Calculated properties

r2SCAN gives wolframite-type WMgO₄ a cell volume per atom of 10.9 Å³ per atom. Experimentally, it has a volume of 10.98 Å³/atom (diffraction).

r²SCAN0 predicts that Ba3P3O10Cl in Pca21 has a cell volume per atom of 16.5 Å³ per atom. In experiments on it, the volume is 16.64 Å³/atom (293 K, diffraction).

BLYP gives KVO3 in Pbcm a cell volume per atom of 17.6 Å³ per atom. Measurements on it find a volume of 15.87 Å³/atom (diffraction).

optB88-vdW gives ZnBaF₄ in Cmc2₁ a cell volume per atom of 15.0 Å³ per atom. Experimentally, it has a volume of 14.81 Å³/atom (100 K, diffraction).

PBEsol gives spinel Cr₂ZnO₄ a cell volume per atom of 10.1 Å³ per atom. As measured, it has a volume of 10.32 Å³/atom (298 K, diffraction).

r²SCAN+rVV10 predicts that In₂Ba₂Se₅ in Pbca has a cell volume per atom of 30.7 Å³ per atom. Experimentally, it has a volume of 30.57 Å³/atom (diffraction).

LDA gives CsCl-type RhHf a cell volume per atom of 16.4 Å³ per atom. In the lab, it shows a volume of 16.80 Å³/atom (diffraction).

PBEsol gives Heusler Pd2ZrAl in Fm-3m a cell volume per atom of 16.3 Å³ per atom.